Calculated properties

KNa3Ta2Nb2O12 (space group P-4m2) / PBE / density 5.535 g/cm³ / mean distance to the nearest neighbour 2.136 Å / lattice constant a 5.639 Å / lattice constant c 7.996 Å / mean distance from K to its 12 nearest neighbours 2.839 Å / mean distance from Na to its 12 nearest neighbours 2.817 Å
Cu4Ag2GaSn (space group Amm2) / r2SCAN / density 9.245 g/cm³ / mean distance to the nearest neighbour 2.599 Å / lattice constant a 4.284 Å / lattice constant b 6.219 Å / lattice constant c 8.877 Å
Ta5Nb3C2N2 (space group Pm) / r2SCAN / density 12.48 g/cm³ / mean distance to the nearest neighbour 2.173 Å / lattice constant a 4.908 Å / lattice constant b 3.107 Å / lattice constant c 10.78 Å / β of the conventional cell 90.11 °
Pt6NiPdSi8 (space group Pm) / PBE / density 10.83 g/cm³ / mean distance to the nearest neighbour 2.414 Å / lattice constant a 5.590 Å / lattice constant b 3.573 Å / lattice constant c 11.97 Å / β of the conventional cell 90.14 °
Na3LiScNbN4 (space group Pm) / PBEsol / density 2.916 g/cm³ / mean distance to the nearest neighbour 2.169 Å / lattice constant a 5.541 Å / lattice constant b 3.197 Å / lattice constant c 8.675 Å / β of the conventional cell 91.38 °
TaTiMo10 (space group I4/mmm) / PBE / density 10.29 g/cm³ / mean distance to the nearest neighbour 2.734 Å / lattice constant a 4.485 Å / lattice constant c 19.08 Å / mean distance from Ti to its 8 nearest neighbours 2.775 Å / mean distance from Ta to its 8 nearest neighbours 2.775 Å
ScGeSbTeSe3 (space group Pm) / rev-vdW-DF2 / density 5.468 g/cm³ / mean distance to the nearest neighbour 2.728 Å / lattice constant a 6.869 Å / lattice constant b 3.982 Å / lattice constant c 13.64 Å / β of the conventional cell 100.5 °
CuAu-ordered InGaSb2 / PBE / density 5.351 g/cm³ / mean distance to the nearest neighbour 2.754 Å / mean distance from In to its 4 nearest neighbours 2.848 Å / mean distance from Ga to its 4 nearest neighbours 2.722 Å
Ta3NbN4O4 (space group Cm) / PBE / density 7.616 g/cm³ / mean distance to the nearest neighbour 1.954 Å / lattice constant a 13.15 Å / lattice constant b 3.887 Å / lattice constant c 6.766 Å / β of the conventional cell 107.7 °
TaV5N6 (space group P-62m) / r2SCAN / density 8.081 g/cm³ / mean distance to the nearest neighbour 2.056 Å / lattice constant a 4.848 Å / lattice constant c 5.247 Å / mean distance from V to its 6 nearest neighbours 2.074 Å
TiNbVTaO8 (space group Pm) / r2SCAN / density 6.146 g/cm³ / mean distance to the nearest neighbour 1.930 Å / lattice constant a 4.690 Å / lattice constant b 3.043 Å / lattice constant c 9.478 Å / β of the conventional cell 90.64 °
YSc2Sb3 (space group Immm) / PBE / density 5.574 g/cm³ / mean distance to the nearest neighbour 2.960 Å / lattice constant a 4.239 Å / lattice constant b 6.021 Å / lattice constant c 12.70 Å / mean distance from Y to its 6 nearest neighbours 3.052 Å
YHf3 (space group Imm2) / PBEsol / density 11.18 g/cm³ / mean distance to the nearest neighbour 3.131 Å / lattice constant a 3.230 Å / lattice constant b 10.20 Å / lattice constant c 5.631 Å / mean distance from Y to its 12 nearest neighbours 3.208 Å
Sr4MgZnN4 (space group Cmmm) / r2SCAN / density 4.200 g/cm³ / mean distance to the nearest neighbour 2.168 Å / lattice constant a 5.443 Å / lattice constant b 13.25 Å / lattice constant c 5.439 Å / mean distance from Zn to its 2 nearest neighbours 1.841 Å
Si3Ge (space group P-4m2) / r2SCAN / density 3.148 g/cm³ / mean distance to the nearest neighbour 2.369 Å / mean distance from Si to its 4 nearest neighbours 2.372 Å / mean distance from Ge to its 4 nearest neighbours 2.394 Å
In8Al3GaP12 (space group P1) / PBEsol / density 4.228 g/cm³ / mean distance to the nearest neighbour 2.438 Å / lattice constant a 8.108 Å / lattice constant b 8.114 Å / lattice constant c 10.72 Å / mean distance from Ga to its 4 nearest neighbours 2.390 Å
YFe2B2 (space group I4/mmm) / PBEsol / density 6.235 g/cm³ / mean distance to the nearest neighbour 2.171 Å / mean distance from Fe to its 4 nearest neighbours 1.985 Å
Ni2CuIn (space group P-6m2) / PBEsol / density 8.328 g/cm³ / mean distance to the nearest neighbour 2.472 Å / lattice constant a 4.864 Å / lattice constant c 8.633 Å / mean distance from Cu to its 13 nearest neighbours 2.846 Å
Ga4AlAs5 (space group Imm2) / r2SCAN / density 4.960 g/cm³ / mean distance to the nearest neighbour 2.453 Å / lattice constant a 4.012 Å / lattice constant b 20.04 Å / lattice constant c 5.666 Å / mean distance from As to its 4 nearest neighbours 2.455 Å
BaCo2P2O8 (space group R-3) / PBE / density 4.558 g/cm³ / mean distance to the nearest neighbour 1.739 Å / lattice constant a 4.820 Å / lattice constant c 24.18 Å / mean distance from P to its 4 nearest neighbours 1.559 Å; vs measured: a = 4.855, c = 23.216 Å (298 K, diffraction)
Na2TaNbO6 (space group R3) / PBE / density 5.626 g/cm³ / mean distance to the nearest neighbour 2.022 Å / lattice constant a 5.543 Å / lattice constant c 13.84 Å / mean distance from Na to its 6 nearest neighbours 2.518 Å
CuCdHf2O6 (space group R3) / PBEsol / density 8.684 g/cm³ / mean distance to the nearest neighbour 2.056 Å / lattice constant a 5.411 Å / lattice constant c 14.23 Å / mean distance from Hf to its 6 nearest neighbours 2.083 Å
Ta3Fe (space group Fm-3m) / PBE / density 15.37 g/cm³ / mean distance to the nearest neighbour 2.759 Å / lattice constant a 6.372 Å / mean distance from Ta to its 8 nearest neighbours 2.759 Å / mean distance from Fe to its 8 nearest neighbours 2.759 Å
La4CuNiO8 (space group Cmmm) / PBEsol / density 6.843 g/cm³ / mean distance to the nearest neighbour 2.174 Å / lattice constant a 5.579 Å / lattice constant b 12.56 Å / lattice constant c 5.582 Å / mean distance from Cu to its 4 nearest neighbours 2.028 Å